Simulation summary

Calculations on Hf2MoSiC4 in P3m1 with HSE06 hybrid DFT yield a minimum optical phonon frequency ω_min at the Γ point (imaginary modes negative) of 31.89 cm^-1.
Calculations on Y2SiMoO8 in #82 with TASK yield a theoretical smallest direct gap of 2.971 eV.
With r²SCAN+D3(BJ), we obtain for TaPt2S3Se3 in P3m1 (-2.4% uniaxial strain along [1-100]) a theoretical bandgap energy of 0.00 eV.
Calculations on AgCuBr6 in #149 with mTASK yield a DOS within ~0.2 eV of EF of 1.061 states/eV per atom.
With r²SCAN+D3(BJ), we obtain for Hf2TiSe3Te3 in #156 (pressure: 1.5 GPa) a minimum optical phonon frequency ω_min at the Γ point (imaginary modes negative) of 22.38 cm^-1.
With r²SCAN+SOC, we obtain for In2Ga4PBi5 in #156 a cell volume per atom of 32.1 Å³ per atom.
Calculations on BaCaGeBi in #47 (keeping the BaCaSnBi lattice) with HSE06 hybrid DFT yield a theoretical bandgap energy of 0.00 eV.
With HSE06 hybrid DFT, we obtain for Sr3Ca5As4 in C2 a max. Γ phonon freq. (computed cell) of 237.2 cm^-1 and a mixing energy relative to Sr2As and Ca2As in the I4/mmm structure of 44.28 meV per atom.
With GGA-PBEsol, we obtain for CdIn2GeSbAs3 in Cm (-1.5% uniaxial strain along [010]) a cell volume per atom of 27.9 Å³ per atom.
With GGA-PBEsol, we obtain for Co2NbSi2 in #139 (keeping the Co2HfSi2 lattice) (remark: without LO-TO splitting) a highest-frequency Γ mode without LO–TO splitting of 540 cm^-1.
Calculations on Freon 31 in #4 (pressure: 1 GPa) with HSE06+D3 yield a lattice parameter a of 4.960 Å, a unit-cell edge length b of 4.054 Å, a lattice parameter c of 6.540 Å, a calculated density of 1.820 g/cm3, a nearest-neighbor distance averaged over all atoms of 1.277 Å and a shortest C–X distance (X in the first shell) of 1.084 Å. Measurements on CH2ClF (P21) find a = 6.768, b = 4.148, c = 5.021 Å (30 K, neutron powder diffraction, on the paper's own axes).
Calculations on GaB2P3 in P3m1 (+1.6% biaxial strain in the (0001) plane, other dimensions held) with HSE06 hybrid DFT yield a theoretical bandgap energy of 0.96 eV.
Calculations on D019 MoCo3 in P63/mmc with DFT-LDA yield a DOS within ~0.2 eV of EF of 1.028 states/eV per atom and a largest atomic spin magnetic moment of 0.001 Bohr magnetons.
With rigid-ion Morse (force field), we obtain for Sr3CaSn2O8 in #6 a G_Hill of 51.72 GPa, a Hill-averaged Young's modulus of 133.6 GPa, a max. Γ phonon freq. (computed cell) of 692.4 cm^-1, a mixing energy relative to Ca2SnO4 and Sr2SnO4 in the Pbam structure of 6.696 meV per atom, a νH of 0.292 and a longitudinal sound speed in the polycrystalline material of 5.688 km/s.
Calculations on Tl3In2Cl2Br3 in #8 (-1.2% biaxial strain parallel to (001)) with HSE06 hybrid DFT yield a theoretical bandgap energy of 2.42 eV.
Calculations on 1T-hafnium(IV) selenide in #164 (ε_[0001] = -1%, uniaxial) with sX-LDA yield a theoretical bandgap energy of 0.70 eV. Measurements on unstrained HfSe2 (P-3m1) find a band gap of 1.1 eV.